DFT results

| Formula | Space group | experimental value | Functional | Cell volume per atom [Å³ per atom] |
|---|---|---|---|---|
| orthorhombic BiZn | Pbca | BiZn (P63mc): volume = 33.44 Å³/atom (diffraction) | DFT (LDA) | 25.5 |
| trigonal ordered Ga0.5Al0.5Sb | P3m1 | - | PET-OMat-S (machine-learned potential) | 30.1 |
| TaNbW12 | Cmmm | - | PET-OMAD-S (machine-learned potential) | 15.9 |
| tetragonal Al2InP3 | I-4m2 | - | DFT-PBEsol | 22.0 |